Computed values

Formula & Space group & System & Functional & Remark & Average volume per atom [Å3/atom] & lab value \\
\hline
CoCu4Al5 & C2/m & - & LDA & - & 13 & - \\
BaAgAlGa2 & Imm2 & - & r²SCAN & - & 23 & - \\
LaNiGa3 & I4mm & +1.5% uniaxial strain along [001] & GGA-PBEsol & - & 18 & - \\
Co2PdSi2 & P4/mbm & - & r²SCAN & - & 12 & - \\
GeSb4STe6 & P-3m1 & - & rev-vdW-DF2 & - & 30 & - \\
Cd8SSe7 & P3m1 & - & SevenNet-0 (machine-learned potential) & - & 29 & - \\
Pt7Pb & Fm-3m & - & GGA-PBEsol & - & 16 & - \\
Cs2ScI5 & P4/mmm & -1.5% uniaxial strain along [001] & LAK & - & 50 & - \\
Ga2Al3N4P & I-4m2 & - & r²SCAN & - & 12 & - \\
CaCu2VS4 & I-42m & at 3 GPa & PET-OMat-S (machine-learned potential) & - & 20 & - \\
MgMnCoPt & P-42m & - & MACE-MPA-0 (machine-learned potential) & - & 14 & - \\
NiAgAl3 & Cm & - & GGA-PBEsol & - & 15 & - \\
RuPtAl2 & Cmcm & - & r²SCAN & - & 14 & - \\
Rb3ReO4 & Imm2 & -1.2% uniaxial strain along [001] & GGA-PBEsol & - & 22 & - \\
ZrSiC2 & Pmm2 & - & r²SCAN & - & 13 & - \\
SrIrGe3 & I4mm & +1.5% uniaxial strain along [110] & GGA-PBEsol & - & 20 & - \\
Sr2CaPBi & P4/mmm & at 1.5 GPa & HSE & - & 35 & - \\
TiCo5 & F-43m & - & GGA-PBEsol & doubtful & 11 & - \\
PbSiGe2 & Amm2 & +1.6% uniaxial strain along [100] & PET-OMat-S (machine-learned potential) & - & 27 & - \\
Ca2AlBiO6 & Fm-3m & - & SOGGA & - & 12 & - \\
α-PbF2 & Pnma & - & HSE & - & 17 & volume = 15.91 Å³/atom (diffraction) \\
perovskite CdTiO3 & Pnma & - & GGA-PBEsol & - & 11 & CdTiO3 (Pna21): volume = 11.03 Å³/atom (diffraction) \\
Sc3AsS3 & P21/m & - & HSE & - & 20 & - \\
In2GaYN4 & Amm2 & - & PET-OMat-S (machine-learned potential) & - & 16 & - \\